First-principles data

| compound | space group | case | functional | remark | result | measured |
|---|---|---|---|---|---|---|
| indium vanadium carbide InVC2 | #160 | - | LAK | - | calculated smallest direct gap 1.486 eV | - |
| barium calcium tin oxide BaCaSn2O6 | #123 | - | revTPSS | - | electron effective mass 0.19 electron masses | - |
| SnSi5Ge6 | P3m1 | - | PET-OMat-S (machine-learned potential) | - | formation energy 0.06 eV per atom | - |
| scandium gallium nitride Sc3Ga2N5 | #12 | - | DFT (PBE) | - | electron effective mass 0.40 electron masses | - |
| calcium cadmium chloride CaCdCl4 | - | freestanding sheet | RPBE | - | ionization energy 8.01 eV | - |
| TaSbS5 | I4mm | - | DFT (PBE) | - | volume 37.5 Å³ per atom | - |
| rubidium manganese telluride RbMnTe2 | #119 | ε_biax = +3% in the (001) plane | DFT (r2SCAN) | - | density of states within about 0.2 eV of the Fermi level 0.437 states/eV per atom; mean Fermi velocity 3.813 10⁵ m/s; spin polarisation near the Fermi level 100 %; largest spin moment on one atom 3.940 μB | - |
| SnGeSi | #156 | - | MS2 | doubtful: it includes the strain energy of another functional's geometry | formation energy 0.12 eV per atom | - |
| CoPtNi intermetallic | #44 | +2% (001) biaxial strain, out-of-plane dimension fixed | DFT (PBE) | - | magnetic moment 1.00 μB per atom | - |
| SnWO5 | Pm | - | HSE06@PBE | - | calculated band gap 2.33 eV | - |
| cubic perovskite potassium copper fluoride | - | - | DFT (PBEsol) | - | volume 12.9 Å³ per atom | KCuF3 (I4/mcm): volume = 13.48 Å³/atom (diffraction) |
| Sn2GeSi | #115 | - | PET-MAD-S 1.6 (machine-learned potential) | - | volume 28.2 Å³ per atom | - |
| AlBN2 | #38 | under 4 GPa | HSE06@PBE | - | calculated smallest direct gap 4.168 eV | - |
| Eu5Cl2Br8 | #85 | - | PBE+U | - | volume 31.6 Å³ per atom | - |
| tantalum tungsten carbide TaW4C5 | #187 | - | MACE-MPA-0 (machine-learned potential) | - | shear modulus (Hill average) 216.3 GPa; Young's modulus (Hill average) 560.4 GPa; elastic constant C11 763.6 GPa; elastic constant C12 293.4 GPa; elastic constant C13 290.2 GPa; elastic constant C33 834.0 GPa | - |
| AsSb3 | #8 | ε_biax = +1% in the (100) plane | rVV10 | - | volume 31.7 Å³ per atom | - |